Computed values

Cs (R-3m); DFT (PBEsol); bulk resistivity at room temperature 24.1 micro-ohm cm; vs measured: Cs (Im-3m): resistivity = 19 μΩ cm (273 K, ideal part, residual resistivity excluded)
Ir3Ga (P4/mmm, #123); DFT (PBEsol); bulk resistivity at room temperature 14.4 micro-ohm cm
Pt2Au (Immm, #71); r2SCAN meta-GGA; bulk resistivity at room temperature 11.2 micro-ohm cm
V2GaC (R3m), on the lattice of Ta2GaC; DFT (PBEsol); bulk resistivity at room temperature 39.3 micro-ohm cm
Ta2Mo3C2N3 (P-6m2, #187); r2SCAN meta-GGA; bulk resistivity at room temperature 31.9 micro-ohm cm
LaPt2Cd2 (I4/mmm, #139); DFT (PBEsol); bulk resistivity at room temperature 20.5 micro-ohm cm
GeSi2C2Sn (P3m1, #156), applied [1-100]–[11-20] shear of +3.6%; r2SCAN meta-GGA; bulk resistivity at room temperature 50.1 micro-ohm cm
rutile osmium(IV) oxide; r2SCAN meta-GGA; bulk resistivity at room temperature 19.1 micro-ohm cm; vs measured: resistivity = 60 μΩ cm (single crystal, 300 K, approximate value)
HfZn3Ga3 (R-3m, #166); DFT (PBEsol); bulk resistivity at room temperature 20.4 micro-ohm cm
Cu2AuIn2 (P3m1, #156), in the Ni2AuIn2 lattice; DFT (PBEsol); bulk resistivity at room temperature 6.4 micro-ohm cm
SrPt2SiAl (I-4m2), on the lattice of SrPt2GaAl; r2SCAN meta-GGA; bulk resistivity at room temperature 21.6 micro-ohm cm
MoB3 (R-3m); r2SCAN meta-GGA; bulk resistivity at room temperature 20.1 micro-ohm cm
VMo2AlC2 (P6_3/mmc, #194), in the TiMo2AlC2 lattice; DFT (PBEsol); bulk resistivity at room temperature 31.2 micro-ohm cm
Zr7Mo (P4/mmm), on the lattice of Ta7Mo; DFT (PBEsol) (remark: doubtful); bulk resistivity at room temperature 48.9 micro-ohm cm
BaRh2Zn (R-3m); r2SCAN meta-GGA; bulk resistivity at room temperature 48.7 micro-ohm cm
Hf4Al3 (P6/mmm, #191); r2SCAN meta-GGA (remark: doubtful: two programs disagree under PBEsol); bulk resistivity at room temperature 21.5 micro-ohm cm
Ta5Rh (P4/mmm, #123); r2SCAN meta-GGA; bulk resistivity at room temperature 20.9 micro-ohm cm
Mo2RhCu (Pmmm, #47), in the Mo2RhPt lattice; DFT (PBEsol); bulk resistivity at room temperature 18.5 micro-ohm cm
antiperovskite La3InO; r2SCAN meta-GGA; bulk resistivity at room temperature 25.2 micro-ohm cm
CaRuNiGa2 (I-4m2, #119); r2SCAN meta-GGA; bulk resistivity at room temperature 44.1 micro-ohm cm
RuRh2 (Immm, #71); r2SCAN meta-GGA; bulk resistivity at room temperature 8.0 micro-ohm cm
Ti3VC2N2 (Cmmm, #65); r2SCAN meta-GGA; bulk resistivity at room temperature 28.2 micro-ohm cm
Hf2NbGa (P4/mmm); DFT (PBEsol); bulk resistivity at room temperature 39.1 micro-ohm cm
LaInAlGe2 (P3m1, #156); r2SCAN meta-GGA; bulk resistivity at room temperature 40.4 micro-ohm cm
Cu (Fm-3m); r2SCAN meta-GGA; bulk resistivity at room temperature 1.7 micro-ohm cm; vs measured: resistivity = 1.7 μΩ cm (fcc, 293 K)
Ni3Si (Pm-3m); r2SCAN meta-GGA (remark: doubtful); bulk resistivity at room temperature 35.9 micro-ohm cm; vs measured: resistivity = 93 μΩ cm (293 K)
MgTiIrZn (F-43m); r2SCAN meta-GGA; bulk resistivity at room temperature 38.5 micro-ohm cm
MgTi2C (P63/mmc); DFT (PBEsol); bulk resistivity at room temperature 25.7 micro-ohm cm
dimolybdenum nitride (Pnnm, #58); DFT (PBEsol); bulk resistivity at room temperature 28.0 micro-ohm cm
Hf2ZrTiSi2 (Fmm2, #42); r2SCAN meta-GGA; bulk resistivity at room temperature 25.7 micro-ohm cm
Ti4PdInC2 (P-6m2, #187), in the Ti4CuInC2 lattice; DFT (PBEsol); bulk resistivity at room temperature 53.3 micro-ohm cm
tungsten diboride (Pmmn, #59); r2SCAN meta-GGA; bulk resistivity at room temperature 9.8 micro-ohm cm; vs measured: WB2 (P63/mmc): resistivity = 23.49 μΩ cm (polycrystal, 295 K, four-point probe)